Crystal & Space group & Functional & Theoretical band gap [eV] & experiment \\
\hline
Ag2Cd3Al & P63/mmc & r²SCAN+rVV10 & 0.0 & - \\
CrNiO₄ & Cmcm, #63 & HSE & 3.0 & - \\
wurtz-stannite GaCd₂AgS₄ & - & HSE & 2.2 & band gap = 2.15 eV (300 K) \\
Rh₂Sc₅ & C2/c, #15 & r²SCAN & 0.0 & - \\